First-principles data

| crystal | symmetry | system | method | remark | result | observed |
|---|---|---|---|---|---|---|
| BaIrSiO6 | P312 | +6.75% shear strain between [0001] and [11-20] | v2-sregTM | - | average DOS within approximately ±0.2 eV of the Fermi level 0.344 states/eV per atom; DOS spin polarization near EF 42.44 %; maximum site-projected spin moment 1.356 μB | - |
| Tl2AgSb (thallium silver antimonide) | Amm2 | - | DFT-PBEsol | - | average DOS within approximately ±0.2 eV of the Fermi level 0.328 states/eV per atom; average band velocity magnitude at EF 8.010 10⁵ m/s | - |
| ytterbium(II) iodide | Pnnm | under +5.4% shear between [001] and [100] | hybrid DFT (HSE06) | doubtful: two programs disagree under PBEsol; 4f levels left out | calculated Eg 4.6 eV | - |
| C20H19NO4 | P-1 | - | rVV10 | doubtful | electron effective mass m* 8.59 m_e | - |
| intermetallic SrCa3Ru2Ga2 | Cm | - | DFT (r2SCAN) | - | a-axis lattice constant 14.65 angstrom; unit-cell parameter b 8.468 angstrom; c 9.055 angstrom; theoretical density 3.833 g/cm3; mean nearest-neighbour distance 2.780 angstrom; conventional-cell β 122.1 deg | - |
| Cd2Pb3O8 (cadmium lead oxide) | C2/m | in the unit cell of Cd2Sn3O8 | DFT-PBEsol | doubtful | directionally averaged hole effective mass (harmonic mean) 1.750 m_e | - |
| Co6TiSi4 | P-6m2 | - | DFT (r2SCAN) | - | a-axis lattice constant 6.454 angstrom; c 3.471 angstrom; theoretical density 6.814 g/cm3; mean nearest-neighbour distance 2.274 angstrom; shortest Co nearest-neighbour distance 2.211 angstrom; maximum first-shell bond length around cobalt 2.834 angstrom | - |
| Fe2NiZnC (iron nickel zinc carbide) | P4/mmm | in the unit cell of Fe2NiZnN | DFT-PBEsol | - | net magnetic moment μ 0.5 μ_B/atom | - |
| intermetallic ZrCoZn5 | P4/mmm | under biaxial strain of -0.8% in the (001) plane | DFT (r2SCAN) | - | lattice strain perpendicular to the (001) planes 1.188 % | - |
| Ge6Si5C3 | Cm | +1% strain applied along the [001] axis | AM05 | - | calculated Eg 0.0 eV | - |
| intermetallic NbRuIr2 | P4/mmm | - | DFT-PBEsol | - | K0 333 GPa | - |
| intermetallic FeCoPdNi | P2/m | ε_biax = +1% in the (001) plane, all other strains zero | DFT-PBEsol | - | net magnetic moment μ 1.4 μ_B/atom | unstrained Fe0.25Co0.25Ni0.25Pd0.25 (alloy, Fm-3m): saturation moment per atom 1.478 μB (magnetization isotherm at 50 K) |